[PBEsol] MgMn6Sn6 (No. 191), ferromagnetic (10-11) planes stacked antiferromagnetically: density of states within about 0.4 eV of the Fermi level = 0.792 states/eV per atom, largest spin moment on one atom = 2.750 μB, energy relative to the ferromagnetic start = 91.14 meV per Mn atom; vs experimental value: MgMn6Sn6 (P6/mmm): ordered moment = 2.32 μB (powder, for Mn, 2 K, neutron diffraction)